When Hg2MgZn3S4Se2 (Pm) is calculated with HSE, the mean atomic volume is 23.4 Å³/atom.
We ran GGA-PBEsol on cubic Be2RuH6 (#225) and found that its B_0 is 115 GPa.
When Zr2AlN (R-3m) is calculated with WC, the D(E) averaged from about 0.2 eV below to about 0.2 eV above E_F is 0.373 states/eV per atom and the mean magnitude of the group velocity on the Fermi surface is 4.545 10⁵ m/s.
We ran PET-OMat-S (machine-learned potential) on D022 VAl3 and found that its lowest q = 0 optical phonon frequency ν_opt (minus sign if imaginary) is 221.3 cm-1.
When monoclinic Cu2GeS3 (#9) (ε_biax = +1% in the (010) plane) is calculated with M06-SX, the theoretical E_gap is 1.48 eV. In the lab, unstrained Cu2GeS3 (Cc) shows a band gap of 1.59 eV (exciton photoluminescence).
We ran PET-OMat-S (machine-learned potential) on tetragonal ordered Mg0.5Zn0.5SiAs2 (#82) and found that its B_0 is 62 GPa.
When rhombohedral ordered YTe0.5S0.5 (#166) is calculated with r²SCAN, the lattice parameter a is 4.091 Å, the unit-cell parameter c is 20.75 Å, the crystal density is 5.590 g/cm^3 and the ⟨d_NN⟩ is 2.842 Å.
When rhombohedral Rb3Al2GaBi3H3 (#146) (uniaxially strained by +2% along [1-100]) is calculated with SevenNet-0+D3(BJ) (machine-learned potential), the lowest q = 0 optical phonon frequency ν_opt (minus sign if imaginary) is 41.50 cm-1.
We ran PET-OMat-S (machine-learned potential) on tetragonal SrMgZrPt2 (#119) and found that its formation energy from the elements is -0.83 eV/atom.
When trigonal NaInSnF6 (#149) (ε_biax = +0.5% in the (0001) plane) is calculated with HSE, the lattice parameter a is 5.878 Å, the unit-cell parameter c is 5.740 Å, the crystal density is 3.582 g/cm^3, the ⟨d_NN⟩ is 2.113 Å, the distance from sodium to the closest atom in its first coordination shell is 2.343 Å and the longest Na–neighbour distance in the first coordination sphere is 2.343 Å.
When cubic La3Cd (#221) is calculated with HSE (remark: doubtful), the D(E) averaged from about 0.2 eV below to about 0.2 eV above E_F is 0.948 states/eV per atom and the mean magnitude of the group velocity on the Fermi surface is 4.214 10⁵ m/s.
We ran r2SCAN+rVV10 on tetragonal Y2LuGaO (#123) (at 15 GPa) and found that its mean atomic volume is 17.6 Å³/atom.
We ran r²SCAN on NaSe (P-1) and found that its mean atomic volume is 27.6 Å³/atom.
We ran mBJ on hexagonal RbAu (#187) and found that its theoretical smallest valence-to-conduction band gap at the same k-point is 2.704 eV.
We ran rigid-ion Morse (force field) on trigonal Mg5ZnO6 (#164) (ε_biax = +0.75% in the (0001) plane) and found that its mean atomic volume is 9.5 Å³/atom.
We ran GGA-PBEsol on Cu2HgSiSe4 (I-42m) and found that its mean atomic volume is 22.0 Å³/atom.
We ran PET-MAD-S 1.6 (machine-learned potential) on trigonal Mo5W4 (#164) and found that its B_0 is 211 GPa.
When FePt2Ni (P4/mmm) is calculated with EAM (force field) (remark: without LO-TO splitting), the maximum zone-center phonon frequency (no LO-TO splitting) is 240 cm-1.
We ran SevenNet-0 (machine-learned potential) on rhombohedral CaZrN2 (#166) (at 12 GPa) and found that its mean atomic volume is 12.6 Å³/atom.
When tetragonal Sc3Au2Zn (#123) is calculated with HSE (remark: without LO-TO splitting), the maximum zone-center phonon frequency (no LO-TO splitting) is 236 cm-1.
We ran r²SCAN on orthorhombic ScAgHfS4 (#74) and found that its theoretical smallest valence-to-conduction band gap at the same k-point is 0.972 eV.
When cubic ZrNiCuZn (#216) is calculated with GGA-PBEsol, the elastic-constant Debye temperature T_D is 282.1 K.
We ran HSE on cubic ScRhNiCd (#216) and found that its D(E) averaged from about 0.2 eV below to about 0.2 eV above E_F is 0.484 states/eV per atom and its mean magnitude of the group velocity on the Fermi surface is 4.132 10⁵ m/s.
When cubic ScPtCoIn (#216) is calculated with HSE, the theoretical E_gap is 0.00 eV.
When MgCd4S2Se3 (Imm2) (+3% biaxial strain in the (001) plane) is calculated with GGA-PBEsol, the lowest q = 0 optical phonon frequency ν_opt (minus sign if imaginary) is 37.43 cm-1.
When monoclinic ordered Zn2Sn0.25Ge0.75O4 (#8) is calculated with r²SCAN, the alloy formation enthalpy from the Imma parent compounds Zn2GeO4 and Zn2SnO4 is 1.445 meV/atom.
When cubic Fr2CsAuF6 (#225) is calculated with WC, the theoretical E_gap is 0.00 eV.
When cubic V6RhPd (#200) is calculated with r²SCAN, the mean atomic volume is 13.5 Å³/atom.
When Sc2Tl2SSe3 (P3m1) is calculated with r²SCAN (remark: doubtful), the CBM effective mass is 0.45 m_0.
We ran PET-OMat-S (machine-learned potential) on tetragonal ordered ZnSe0.5S0.5 (#115) ((4,4) superlattice) and found that its lattice thermal conductivity (κ_xx + κ_yy + κ_zz)/3 at room temperature is 10.25 W m⁻¹ K⁻¹, its κ_L perpendicular to c at room temperature is 11.08 W m⁻¹ K⁻¹, its lattice thermal conductivity parallel to c (300 K) is 8.589 W m⁻¹ K⁻¹ and its direction-averaged lattice contribution to the thermal conductivity at room temperature with every element isotopically pure is 10.63 W m⁻¹ K⁻¹.
We ran r²SCAN on monoclinic CaSnAs2O8 (#12) (remark: doubtful) and found that its hole conductivity effective mass (directional harmonic mean) is 2.123 m_0.
When CoCuPd8 (Cmmm) (at 9 GPa) is calculated with r²SCAN (remark: without LO-TO splitting), the maximum zone-center phonon frequency (no LO-TO splitting) is 260 cm-1.